Pb2ZrTiO6 (P4/mmm), at 3 GPa; r2SCAN+rVV10; hole conductivity effective mass (directional harmonic mean): 0.453 m_e
ordered W0.75Mo0.25S2 (Pmm2), biaxially strained by -0.8% in the (010) plane; PBE+D3(BJ); d_max from W to its first coordination shell: 2.403 Å; relative change in the (010) interplanar spacing: 0.267 %
GeSi11 (P3m1); MACE-MPA-0 (machine-learned potential); bulk modulus K: 85 GPa
Fe2PtNi9 (P4/mmm), +2% uniaxial strain parallel to [100]; PBE; net magnetic moment μ: 0.97 μB/atom
BiAs5Se2Te7, 2D sheet, cell parameters taken from BiSb5Se2Te7; r2SCAN; calculated VBM–CBM gap: 0.45 eV
SnV2CGe2 (I-4m2); PBE (remark: doubtful: it includes the strain energy of another functional's geometry); formation energy: 0.28 eV atom⁻¹
MgBe2N2 (P-3m1); PBEsol+D3; bulk modulus K: 201 GPa
VNbO4 (Pmmm); PBE; net magnetic moment μ: 0.28 μB/atom
ordered PdGe0.25Si0.75 (Pm), cell parameters taken from Ni4GeSi3; PBEsol; calculated VBM–CBM gap: 0.00 eV
Cd5S2Se2Te (I-4m2), +1.5% equibiaxial strain in (100), other strain components zero; PBEsol; calculated E_g (direct): 0.309 eV
Heusler MnRh2Sn (Fm-3m); revPBE; DOS within ~0.2 eV of E_F: 0.458 states/eV per atom; Fermi-surface average of v_F: 4.377 10⁵ m/s; spin polarisation in the vicinity of the Fermi level: 18.49 %; largest on-site spin moment: 4.000 μB
MoReS2Se2 (P3m1); PBE; net magnetic moment μ: 0.02 μB/atom
Mg5Se2Te3 (I-4m2); PBEsol; calculated E_g (direct): 1.977 eV
ordered Ge0.9Si0.1 (I-4m2), sheared by +1.5% between the [100] and [001] axes; PBEsol; lowest optical-branch frequency at the BZ center (negative for an imaginary mode): 61.03 cm-1
ε-InSe; optB88-vdW; bulk modulus K: 26 GPa; vs measured: InSe (γ, R3m): bulk modulus 24 GPa (single crystal, single-crystal XRD)
BaCaHf2O6 (P4/mmm); PBEsol; Voigt–Reuss–Hill shear modulus: 95.16 GPa; polycrystalline Young's modulus (Hill): 241.6 GPa; c11: 362.1 GPa; c12: 85.52 GPa; c13: 77.75 GPa
AuAlTe2 (P-3m1); MACE-MPA-0 (machine-learned potential); c11: 73.91 GPa; c12: 58.14 GPa; c13: 48.92 GPa; c33: 98.03 GPa; c44: -13.29 GPa
Bi5Sb3 (R3m), +1.6% uniaxial strain parallel to [11-20]; r2SCAN; volume: 35.1 A^3/atom
KInClBr (P4mm); PBE (remark: doubtful: it includes the strain energy of another functional's geometry); formation energy: -1.35 eV atom⁻¹
TiN, biaxially strained by -1% in the (001) plane; PET-MAD-S 1.6 (machine-learned potential); strain-induced change in total energy: 3.790 meV atom⁻¹; average in-plane normal stress (+ tensile, − compressive): -6.511 GPa
wurtzite AlP (P63mc), +2% biaxial strain in the (0001) plane; MACE-MPA-0 (machine-learned potential); strain-induced change in total energy: 9.662 meV atom⁻¹; average in-plane normal stress (+ tensile, − compressive): 3.626 GPa
Mg2ZrTiO6 (Pmm2); PW91 (remark: doubtful: it includes the strain energy of another functional's geometry); formation energy: -2.88 eV atom⁻¹
zinc-blende Si0.5Ge0.5; AM05; Voigt–Reuss–Hill shear modulus: 57.67 GPa; polycrystalline Young's modulus (Hill): 139.5 GPa; c11: 137.8 GPa; c12: 51.21 GPa; c44: 69.89 GPa
SiC (P3m1); Tersoff (force field); volume: 9.8 A^3/atom; vs measured: SiC (27-layer polytype, R3m): volume 10.34 Å³/atom (diffraction)